First-principles data

- ordered W₀.₅Mo₀.₅Te₂ (Pmn2₁), 2D sheet, 2-layer: PBE+D3(BJ) density of states within about 0.2 eV of the Fermi level 0.230 states/eV per atom
- TaB (Fm-3m), (001) surface, 9.2 Å film: PBE density of states within about 0.2 eV of the Fermi level 0.205 states/eV per atom
- L12 Fe₃Pt: PBEsol density of states within about 0.2 eV of the Fermi level 1.158 states/eV per atom, mean Fermi velocity 3.181 10⁵ m/s, spin polarisation near the Fermi level -36.50 %, largest spin moment on one atom 2.575 μB; vs experiment: ordered moment 2.7 μB (for Fe)
- ordered Hf₀.₅Zr₀.₅C(100) (P4/nmm), thickness t = 9.8 Å: PBE density of states within about 0.2 eV of the Fermi level 0.352 states/eV per atom